According to r²SCAN, Al2Ru4Sc5Lu in I4/mmm has a cell volume per atom of 18 Å^3/atom.
At the r²SCAN level, TlHg2CsTeSe3 in P1 shows a cell volume per atom of 37 Å^3/atom.
According to TM, GaPt6Hf in P4/mmm has a cell volume per atom of 15 Å^3/atom.
According to PET-OMAD-S (machine-learned potential), Cd4MgS3TeSe in Pm has a cell volume per atom of 27 Å^3/atom.
At the HSE level, V2MoPd in P4/nmm shows a cell volume per atom of 14 Å^3/atom.
At the GGA-PBEsol level, Zn2PtZr in F-43m shows a cell volume per atom of 16 Å^3/atom.
According to GGA-PBEsol, BiAuBaSe3 in P21/m has a cell volume per atom of 28 Å^3/atom.
According to r²SCAN, MgAg5Ga6 in C2/m has a cell volume per atom of 17 Å^3/atom.
At the HSE level, MnCo2Ge in I4/mmm shows a cell volume per atom of 12 Å^3/atom.
According to MACE-MPA-0 (machine-learned potential), Sn3As2S6 in P-3 has a cell volume per atom of 27 Å^3/atom.
According to HSE, Co3Mo4 in P6/mmm has a cell volume per atom of 13 Å^3/atom.
At the GGA-PBEsol level, rock-salt lanthanum arsenide shows a cell volume per atom of 28 Å^3/atom. In experiments on it, the volume is 29.09 Å³/atom (diffraction).